Simulation summary

At the r2SCAN level, LiAgGa₂S₄ (I-42m) shows a calculated widest band gap in the vicinity of the Fermi level of 1.915 eV and a calculated energy of the lowest unoccupied state relative to the highest occupied state of 1.915 eV.

According to HSE06, In₃Al₃PAs₅ (Pm) has a calculated widest band gap in the vicinity of the Fermi level of 1.439 eV and a calculated energy of the lowest unoccupied state relative to the highest occupied state of 1.439 eV.

According to HISS, a neutral Se antisite on the Te site (Se_{Te}) (next to 1 Ga and 2 In) in ordered In₀.₁₂₅Ga₀.₈₇₅Te₀.₂₅Se₀.₇₅ (P1) (supercell of 32 atoms) has a calculated widest band gap in the vicinity of the Fermi level of 1.338 eV and a calculated energy of the lowest unoccupied state relative to the highest occupied state of 1.338 eV.

According to HISS, P replacing Sb (P_{Sb}) (site 6 of 7) in ordered In₀.₂₅Al₀.₇₅As₀.₁₂₅Sb₀.₈₇₅ (P3m1) (1 out of 28) has a calculated widest band gap in the vicinity of the Fermi level of 0.874 eV and a calculated energy of the lowest unoccupied state relative to the highest occupied state of 0.874 eV.

According to MVS, Sn replacing P (Sn_{P}) in Cs₃BP₂ (C2/c) (1 out of 8) has a calculated widest band gap in the vicinity of the Fermi level of 1.269 eV and a calculated energy of the lowest unoccupied state relative to the highest occupied state of 0.382 eV.

According to HSE06, BaMnP₂S₈ (P-3) (remark: doubtful: the result may have an error that comes from the set-up or the analysis) has a calculated widest band gap in the vicinity of the Fermi level of 1.032 eV.

At the GAM level, GeAs₂Te₄ (R-3m) shows a calculated widest band gap in the vicinity of the Fermi level of 0.323 eV and a calculated energy of the lowest unoccupied state relative to the highest occupied state of 0.323 eV.

At the HSE06 level, Y substituting for Ba in Ba2GeO4 (I4/mmm) (1 in 10) shows a calculated widest band gap in the vicinity of the Fermi level of 3.556 eV and a calculated energy of the lowest unoccupied state relative to the highest occupied state of 0.000 eV.

At the HSE06 level, a neutral Ar interstitial in RbKSr2I6 (R3) (30-atom cell) shows a calculated widest band gap in the vicinity of the Fermi level of 5.127 eV and a calculated energy of the lowest unoccupied state relative to the highest occupied state of 5.127 eV.

At the PBEsol level, RaSrNiWO₆ (F-43m) (remark: not the ground state) shows a calculated widest band gap in the vicinity of the Fermi level of 0.960 eV and a calculated energy of the lowest unoccupied state relative to the highest occupied state of 0.960 eV.

According to r2SCAN, neutral H at an interstitial site (Hᵢ) in Ba₃Hf₂MnO₉ (P-3m1) (supercell of 30 atoms) (remark: doubtful) has a calculated widest band gap in the vicinity of the Fermi level of 1.277 eV.

According to WC, a neutral Rb vacancy (site 2 of 2) in Rb2TlInO4 (P2/m) (32-atom cell) has a calculated widest band gap in the vicinity of the Fermi level of 1.197 eV and a calculated energy of the lowest unoccupied state relative to the highest occupied state of 0.000 eV.

According to AM05, Ni replacing Zn (Ni_{Zn}) in chalcopyrite zinc silicon diphosphide (I-42d) (1 out of 8) (remark: doubtful: the moment doesn't fit the electron count, so bands are partly filled on this k-mesh) has a calculated widest band gap in the vicinity of the Fermi level of 0.810 eV and a calculated energy of the lowest unoccupied state relative to the highest occupied state of 0.000 eV. When undoped ZnSiP2 (I-42d) is measured, the band gap is 2.13 eV (77 K, pseudodirect, possibly indirect or defect-related; E perpendicular to c, absorption).

At the RS-DDH level, Hf replacing Mg (Hf_{Mg}) in pyrite-type magnesium dioxide (1 out of 8) shows a calculated widest band gap in the vicinity of the Fermi level of 5.434 eV and a calculated energy of the lowest unoccupied state relative to the highest occupied state of 5.434 eV. Experimentally, MgO2 (Pa-3) has an optical gap of 4.41 eV (nanostructure, UV-Vis absorption).

At the PBEsol level, a neutral Y interstitial in RbYIn2Cl6 (R3) (30-atom cell) shows a calculated widest band gap in the vicinity of the Fermi level of 1.847 eV and a calculated energy of the lowest unoccupied state relative to the highest occupied state of 0.240 eV.

According to PBEsol, Li₆NCl₃ (P-3m1) has a calculated widest band gap in the vicinity of the Fermi level of 2.074 eV and a calculated energy of the lowest unoccupied state relative to the highest occupied state of 2.074 eV.

At the r2SCAN level, Re replacing Si (Re_{Si}) in wurtz-stannite MgCu₂SiSe₄ (1 out of 4) shows a calculated widest band gap in the vicinity of the Fermi level of 0.283 eV and a calculated energy of the lowest unoccupied state relative to the highest occupied state of 0.283 eV.

According to r2SCAN, a neutral Cu monovacancy (V_{Cu}) (site 1 of 2) in Cu₂In₂SiS₆ (Cc) (supercell of 44 atoms) has a calculated widest band gap in the vicinity of the Fermi level of 0.942 eV and a calculated energy of the lowest unoccupied state relative to the highest occupied state of 0.000 eV.

According to HSE06, In replacing Si (In_{Si}) in scheelite-type zirconium(IV) silicate (1 out of 10) has a calculated widest band gap in the vicinity of the Fermi level of 5.590 eV, a calculated energy of the lowest unoccupied state relative to the highest occupied state of 0.058 eV, a total magnetic moment per cell of 1 Bohr magnetons and a maximum atom-resolved spin moment of 0.123 Bohr magnetons. When undoped ZrSiO4 (phase not stated) is measured, the band gap is 6.5 eV.

According to HSE06, 2H-copper aluminum dioxide has a calculated widest band gap in the vicinity of the Fermi level of 3.485 eV and a calculated energy of the lowest unoccupied state relative to the highest occupied state of 3.485 eV.

According to HSE06, Ga replacing Be (Ga_{Be}) in ordered Na₀.₅Li₀.₅BeP (P-3m1) (1 out of 8) has a calculated widest band gap in the vicinity of the Fermi level of 1.817 eV and a calculated energy of the lowest unoccupied state relative to the highest occupied state of 0.000 eV.

According to HSE06, S replacing Se (S_{Se}) in BiSeO (I4/mmm) (1 out of 10) has a calculated widest band gap in the vicinity of the Fermi level of 1.083 eV and a calculated energy of the lowest unoccupied state relative to the highest occupied state of 1.083 eV.

According to r²SCANh, a neutral Si vacancy in Cr2Si2O7 (C2/m) (33-atom cell) (remark: not the ground state; doubtful) has a calculated widest band gap in the vicinity of the Fermi level of 0.930 eV, a calculated energy of the lowest unoccupied state relative to the highest occupied state of 0.414 eV and a maximum atom-resolved spin moment of 2.563 Bohr magnetons.

According to HSE06, anticotunnite dilithium oxide has a calculated widest band gap in the vicinity of the Fermi level of 7.512 eV and a calculated energy of the lowest unoccupied state relative to the highest occupied state of 7.512 eV. Experiment gives Li2O (Fm-3m) a band gap of 8.0 eV (single crystal).

At the vdW-DF-cx level, Se replacing Zn (Se_{Zn}) in beta-zinc molybdenum oxide (1 out of 4) (remark: doubtful: the run may have ended in a false, metastable or unconverged electronic or spin state) shows a calculated widest band gap in the vicinity of the Fermi level of 2.402 eV and a calculated energy of the lowest unoccupied state relative to the highest occupied state of 0.000 eV. Measurements on undoped ZnMoO4 (P2/c) find a band gap of 3.17 eV (powder, diffuse reflectance).

According to HSE06, a neutral Ni self-interstitial (Niᵢ) in Fr₂KNiF₆ (I4/mmm) (supercell of 30 atoms) (remark: doubtful) has a calculated widest band gap in the vicinity of the Fermi level of 1.593 eV.

At the RS-DDH level, a neutral O monovacancy (V_{O}) (site 2 of 2) in Mg₅NiO₆ (C2/m) (supercell of 36 atoms) (remark: doubtful) shows a calculated widest band gap in the vicinity of the Fermi level of 2.869 eV.

At the HSE06 level, a neutral In monovacancy (V_{In}) in ordered In₀.₂₅Ga₀.₇₅N (P-4m2) (supercell of 32 atoms) shows a calculated widest band gap in the vicinity of the Fermi level of 0.233 eV, a calculated energy of the lowest unoccupied state relative to the highest occupied state of 0.000 eV, a total magnetic moment per cell of 3 Bohr magnetons and a maximum atom-resolved spin moment of 0.593 Bohr magnetons. Experiment gives In0.25Ga0.75N (alloy, P63mc) a band gap of 2.55 eV (film, 105 nm, 295 K, optical transmission).

At the rVV10 level, Zr replacing Hf (Zr_{Hf}) in HfPt₂S₆ (R-3) (1 out of 4) shows a calculated widest band gap in the vicinity of the Fermi level of 1.101 eV and a calculated energy of the lowest unoccupied state relative to the highest occupied state of 1.101 eV.

At the HSE06 level, P replacing N (P_{N}) (site 1 of 2) in arsenopyrite-type iridium dinitride (1 out of 32) shows a calculated widest band gap in the vicinity of the Fermi level of 0.950 eV and a calculated energy of the lowest unoccupied state relative to the highest occupied state of 0.950 eV.

At the HISS level, Hf₂TiSnS₈ (P3m1) shows a calculated widest band gap in the vicinity of the Fermi level of 1.663 eV and a calculated energy of the lowest unoccupied state relative to the highest occupied state of 1.663 eV.

At the GW (G0W0@r²SCAN) level, MoPO4 (Cmcm) (remark: not the ground state) shows a calculated widest band gap in the vicinity of the Fermi level of 2.858 eV and a calculated energy of the lowest unoccupied state relative to the highest occupied state of 2.858 eV.